First-principles data

compound & symmetry & system & functional & remark & result & expt. \\
\hline
ZrTa2HfN4 & Cmmm & at 3 GPa & DFT-PBE & - & average volume per atom 11.2 Å³ per atom & - \\
HfTiO4 & Pmn21 & - & DFT-PBE & - & unit-cell parameter a 3.123 Å; unit cell dimension b 9.505 Å; lattice constant c 4.744 Å; crystal density 6.847 g/cc; mean distance to the closest neighbouring atom 2.002 Å & HfTiO4 (Pbcn): density 7.21 g/cm³ \\
SnWO$_5$ (tin tungsten oxide) & I4mm, #107 & - & HSE06@PBE & - & calculated E$_{gap}$ 3.85 eV & - \\
ordered In$_{0.5}$Al$_{1.5}$O$_3$ & Cm, #8 & (001)-plane biaxial strain: +1.6% & HSE06@PBE & - & calculated minimum direct band gap 4.918 eV & - \\
ThZnSe3 & Cmcm & - & SevenNet-l3i5 (machine-learned potential) & - & modulus of rigidity (Hill average) 21.44 GPa; Hill Young's modulus E$_H$ 58.16 GPa; isotropic Poisson ratio (VRH) 0.356; polycrystalline longitudinal sound velocity 3.619 km s⁻¹; shear sound speed (polycrystalline) 1.709 km s⁻¹; Debye temperature (elastic) 198.0 K & - \\
bixbyite lanthanum(III) oxide & - & (111)-plane biaxial strain: +2.4%, cell clamped out of plane & DFT (r2SCAN) & - & low-frequency dielectric constant 20.4 & La2O3 (Ia-3): static permittivity 17 (film, electrical measurement) \\
Ba2TiSnO6 & Amm2 & +0.8% uniaxial strain along [100] & optB88-vdW & doubtful & reciprocal of the direction-averaged inverse hole effective mass 1.165 m₀ & - \\
SrP$_2$V$_2$O$_8$ & R-3, #148 & - & PBE+U & - & formation energy per atom -2.82 eV per atom & - \\
BFN & P4/mmm, #123 & P4/mmm configuration, 33% heteroatomic pairs & WC & not the ground state & average volume per atom 13.2 Å³ per atom & - \\
SnHfSi$_2$O$_8$ & P2, #3 & (010)-plane biaxial strain: -1% & PET-OMAD-S (machine-learned potential) & - & average volume per atom 10.9 Å³ per atom & - \\
SnZrPbSrO$_6$ & Pm, #6 & - & DFT-PBE & - & average volume per atom 14.5 Å³ per atom & - \\
In$_3$Cu$_5$O$_4$ (indium copper oxide) & C2, #5 & (100)-plane biaxial strain: +1.5% & DFT-PBE & - & unit-cell parameter a 6.156 Å; unit cell dimension b 7.509 Å; lattice constant c 9.356 Å; crystal density 5.623 g/cc; mean distance to the closest neighbouring atom 1.986 Å; minimum first-shell coordination distance d$_{min}$ of Cu 1.840 Å & - \\
BiTaSe$_4$ (bismuth tantalum selenide) & Cm, #8 & - & DFT (r2SCAN) & - & mean density of states in a window of roughly ±0.2 eV centred on E$_F$ 0.292 states/eV per atom & - \\
Sc2InGaO6 & P-3m1 & - & WC & - & calculated E$_{gap}$ 1.91 eV & - \\
Ta$_2$Mo intermetallic & P-3m1, #164 & - & EAM (force field) & - & lowest zone-centre optic mode frequency (negative when imaginary) 96.79 cm-1 & - \\
o-hafnium dioxide & Pca2$_1$, #29 & +2% strain along [100], no Poisson relaxation & PET-OMAD-S (machine-learned potential) & - & elastic strain energy 4.920 meV/atom; uniaxial stress (+ tensile, − compressive) 6.912 GPa & - \\